{"formula": "NiBr2", "sg": "R-3m, #166", "observed": "ordered moment 2 μB (for Ni)", "xc": "DFT-LDA", "maximum local spin moment [μ_B]": 1.316}